Calculated properties

formula, space group, system, method, remark, result, lab value
trigonal CoTaBaO6, "P312, no. 149", ferromagnetic alignment, GGA-PBEsol, -, unit-cell parameter a 5.117 Å; lattice parameter c 5.671 Å; density ρ 6.111 g/cm^3; mean NN distance 1.955 Å, -
monoclinic ordered In0.5Ga0.5BAs2, "Cm, no. 8", -, r2SCAN meta-GGA, -, unit-cell parameter a 12.36 Å; lattice constant b 3.718 Å; lattice parameter c 6.688 Å; density ρ 5.533 g/cm^3; mean NN distance 2.205 Å; β (conventional cell) 98.90 deg, -
rhombohedral PtRb4As2, "R-3m, no. 166", pressure: 4.5 GPa, r2SCAN meta-GGA, -, unit-cell parameter a 5.535 Å; lattice parameter c 26.33 Å; density ρ 4.899 g/cm^3; mean NN distance 2.883 Å; d_min(Pt–first shell) 2.320 Å; longest Pt bond length in the first coordination shell 2.320 Å, -
tetragonal Cu7Ir, "P4/mmm, no. 123", -, r2SCAN meta-GGA, -, unit-cell parameter a 3.643 Å; lattice parameter c 7.176 Å; density ρ 11.11 g/cm^3; mean NN distance 2.536 Å; d_min(Ir–first shell) 2.576 Å; longest Ir bond length in the first coordination shell 2.592 Å, -
monoclinic Ag2BeSiS4, "C2, no. 5", ordered I-4 structure, HSE06 hybrid DFT, -, unit-cell parameter a 5.630 Å; lattice parameter c 9.668 Å; density ρ 4.130 g/cm^3; mean NN distance 2.232 Å, -
trigonal NiPt2PdGe2, "P3m1, no. 156", uniaxial strain ∥ [1-100]: +1.5%, r2SCAN meta-GGA, -, unit-cell parameter a 4.046 Å; lattice parameter c 6.469 Å; density ρ 12.83 g/cm^3; mean NN distance 2.450 Å; d_min(Pt–first shell) 2.474 Å; longest Pt bond length in the first coordination shell 3.021 Å, -
MnP-type IrSi, Pnma, +1% biaxial strain in the (001) plane, r2SCAN meta-GGA, -, unit-cell parameter a 5.600 Å; lattice constant b 3.301 Å; lattice parameter c 6.211 Å; density ρ 12.74 g/cm^3; mean NN distance 2.410 Å; d_min(Ir–first shell) 2.410 Å, "IrSi (Pnma): a = 5.546 Å (powder, on the paper's own axes); unstrained IrSi (Pnma): density = 13.1 g/cm³"
tetragonal Sr3AsClBr2, "P4/mmm, no. 123", -, r2SCAN meta-GGA, -, unit-cell parameter a 6.170 Å; lattice parameter c 6.276 Å; density ρ 3.705 g/cm^3; mean NN distance 3.085 Å, -
monoclinic Cu2GeS3, "Cc, no. 9", under biaxial strain of -1% in the (100) plane, HSE06 hybrid DFT, -, unit-cell parameter a 6.481 Å; lattice constant b 11.21 Å; lattice parameter c 6.371 Å; density ρ 4.472 g/cm^3; mean NN distance 2.235 Å; d_min(Ge–first shell) 2.181 Å, Cu2GeS3 (Cc): a = 5.3 Å (on the paper's own axes); unstrained Cu2GeS3 (Cc): density = 4.36 g/cm³
hexagonal InW3O9, "P6mm, no. 183", -, r2SCAN meta-GGA, -, unit-cell parameter a 7.426 Å; lattice parameter c 3.814 Å; density ρ 7.387 g/cm^3; mean NN distance 1.982 Å, -
trigonal PdCoSrO6, "P-31m, no. 162", uniaxial strain ∥ [0001]: +1%, r2SCAN meta-GGA, -, unit-cell parameter a 4.986 Å; lattice parameter c 10.98 Å; density ρ 4.904 g/cm^3; mean NN distance 1.962 Å; d_min(Co–first shell) 1.844 Å; longest Co bond length in the first coordination shell 1.844 Å, -
Zr5Al3, I4/mcm, -, r2SCAN meta-GGA, -, unit-cell parameter a 11.06 Å; lattice parameter c 5.389 Å; density ρ 5.410 g/cm^3; mean NN distance 2.845 Å, "a = 11.049, c = 5.396 Å (W5Si3 type); Zr5Al3 (phase not stated): density = 5.392 g/cm³ (X-ray density)"
monoclinic ordered Sn0.75Si0.75Ge0.5C, "Cm, no. 8", under biaxial strain of +0.8% in the (001) plane, r2SCAN meta-GGA, -, unit-cell parameter a 6.238 Å; lattice constant b 10.79 Å; lattice parameter c 6.298 Å; density ρ 5.245 g/cm^3; mean NN distance 2.064 Å; d_min(C–first shell) 1.836 Å, -
orthorhombic Bi2Hf, "Pnma, no. 62", -, r2SCAN meta-GGA, -, unit-cell parameter a 7.741 Å; lattice constant b 4.162 Å; lattice parameter c 9.876 Å; density ρ 12.45 g/cm^3; mean NN distance 3.049 Å, -
hexagonal LuSeH, "P-6m2, no. 187", -, HSE06 hybrid DFT, -, unit-cell parameter a 3.758 Å; lattice parameter c 3.845 Å; density ρ 9.001 g/cm^3; mean NN distance 2.413 Å, a = 3.747 Å
tetragonal Ag2V3TiZr6, "I4mm, no. 107", -, GGA-PBEsol, doubtful, unit-cell parameter a 4.568 Å; lattice parameter c 21.36 Å; density ρ 7.179 g/cm^3; mean NN distance 2.860 Å, -
orthorhombic AlAsO4, "C2221, no. 20", -, HSE06 hybrid DFT, -, unit-cell parameter a 7.307 Å; lattice constant b 7.312 Å; lattice parameter c 7.250 Å; density ρ 2.845 g/cm^3; mean NN distance 1.686 Å, AlAsO4 (P3121): density = 3.25 g/cm³
orthorhombic AlMg2Si2, "Immm, no. 71", uniaxial strain ∥ [010]: -1.6%, r2SCAN meta-GGA, -, unit-cell parameter a 3.971 Å; lattice constant b 5.456 Å; lattice parameter c 8.187 Å; density ρ 2.467 g/cm^3; mean NN distance 2.559 Å; d_min(Al–first shell) 2.535 Å, -
hexagonal Ni3Sb, "P63/mmc, no. 194", pressure: 5 GPa, r2SCAN meta-GGA, -, unit-cell parameter a 5.188 Å; lattice parameter c 4.203 Å; density ρ 10.10 g/cm^3; mean NN distance 2.544 Å; d_min(Sb–first shell) 2.594 Å; longest Sb bond length in the first coordination shell 2.603 Å, -
rhombohedral ordered In0.4Ga0.6P0.8Sb0.2, "R3m, no. 160", uniaxial strain ∥ [11-20]: -1.5%, r2SCAN meta-GGA, -, unit-cell parameter a 4.081 Å; lattice parameter c 50.26 Å; density ρ 4.752 g/cm^3; mean NN distance 2.432 Å; d_min(In–first shell) 2.515 Å; longest In bond length in the first coordination shell 2.560 Å, -
tetragonal ZrAgNO, "P4/mmm, no. 123", -, r2SCAN meta-GGA, -, unit-cell parameter a 3.339 Å; lattice parameter c 4.415 Å; density ρ 7.727 g/cm^3; mean NN distance 2.207 Å; d_min(N–first shell) 2.207 Å; longest N bond length in the first coordination shell 2.361 Å, -
LuNi7O12, Im-3, -, r2SCAN meta-GGA, -, unit-cell parameter a 7.137 Å; density ρ 7.104 g/cm^3; mean NN distance 1.901 Å, -
Ru6Al4SiGe, C2/m, -0.5% uniaxial strain along [100], r2SCAN meta-GGA, -, unit-cell parameter a 8.367 Å; lattice constant b 5.948 Å; lattice parameter c 6.638 Å; density ρ 8.635 g/cm^3; mean NN distance 2.538 Å; d_min(Si–first shell) 2.511 Å, -
Sc6As3Sb2Bi, C2/m, -, r2SCAN meta-GGA, -, unit-cell parameter a 17.67 Å; lattice constant b 4.007 Å; lattice parameter c 8.119 Å; density ρ 5.650 g/cm^3; mean NN distance 2.799 Å; β (conventional cell) 104.4 deg, -
monoclinic ordered In0.25Ga0.25Al0.5P0.5Sb0.25As0.25, "Cm, no. 8", under biaxial strain of -3% in the (010) plane, r2SCAN meta-GGA, -, unit-cell parameter a 14.76 Å; lattice constant b 4.157 Å; lattice parameter c 6.873 Å; density ρ 4.415 g/cm^3; mean NN distance 2.432 Å; d_min(Ga–first shell) 2.441 Å, -
RbNaCuP, P21/m, -, HSE06 hybrid DFT, -, unit-cell parameter a 6.166 Å; lattice constant b 5.313 Å; lattice parameter c 6.621 Å; density ρ 3.150 g/cm^3; mean NN distance 2.714 Å; β (conventional cell) 99.37 deg, -
orthorhombic C14H9I, "Pnma, no. 62", -, r²SCAN+D3(BJ), -, unit-cell parameter a 23.13 Å; lattice constant b 9.576 Å; lattice parameter c 4.804 Å; density ρ 1.898 g/cm^3; mean NN distance 1.176 Å; d_min(H–first shell) 1.082 Å, "a = 23.161, b = 9.844, c = 4.833 Å (293 K, diffraction, on the paper's own axes)"
trigonal Bi2S3, "P31c, no. 159", under biaxial strain of -0.8% in the (0001) plane, HSE06 hybrid DFT, -, unit-cell parameter a 9.236 Å; lattice parameter c 7.139 Å; density ρ 6.475 g/cm^3; mean NN distance 2.551 Å; d_min(S–first shell) 2.524 Å; longest S bond length in the first coordination shell 2.898 Å, "unstrained Bi2S3 (bismuthinite, Pnma): density = 6.8 g/cm³ (specific gravity of mineral)"
cubic Mo5MgSe8, "F-43m, no. 216", -, r2SCAN meta-GGA, -, unit-cell parameter a 10.65 Å; density ρ 6.247 g/cm^3; mean NN distance 2.445 Å, -
hexagonal V2ScB6, "P6/mmm, no. 191", "P6/mmm site ordering, fraction of unlike pairs = 50%", r2SCAN meta-GGA, -, unit-cell parameter a 5.239 Å; lattice parameter c 3.182 Å; density ρ 4.649 g/cm^3; mean NN distance 1.920 Å, -
rhombohedral AuRbF6, "R-3, no. 148", under biaxial strain of -0.5% in the (0001) plane, HSE06 hybrid DFT, -, unit-cell parameter a 7.763 Å; lattice parameter c 7.769 Å; density ρ 4.871 g/cm^3; d_min(Rb–first shell) 3.021 Å; longest Rb bond length in the first coordination shell 3.148 Å, unstrained AuRbF6 (R-3): a = 7.638 Å (powder X-ray diffraction)
triclinic C2H6N10O2, "P-1, no. 2", pressure: 2 GPa, r²SCAN+D3(BJ), -, unit-cell parameter a 4.707 Å; lattice constant b 5.674 Å; lattice parameter c 6.512 Å; density ρ 2.088 g/cm^3; mean NN distance 1.208 Å; d_min(H–first shell) 1.045 Å, "C2H6N10O2 (P-1): a = 4.751, b = 5.91, c = 6.702 Å (single crystal, 298 K, single-crystal X-ray diffraction, on the paper's own axes)"